Simulation summary

Crystal	Symmetry	System	Functional	Result	measured
Ba₂ZrTiO₆	Fm3̄m	biaxially strained by -1% in the (001) plane	DFT (r2SCAN)	computed band-gap energy 2.81 eV	unstrained Ba2ZrTiO6 (alloy, Pm-3m): band gap 3.3 eV (diffuse reflectance)
Rb₂ClBr	P4/mmm	-	DFT-PBE	computed band-gap energy 4.08 eV	-
face-centered cubic titanium	-	-	DFT (LDA)	elastic stiffness constant C44 55.43 GPa	-
IrCu	R-3m	started as C2/m	WC	average Fermi velocity 3.829 10⁵ m/s	-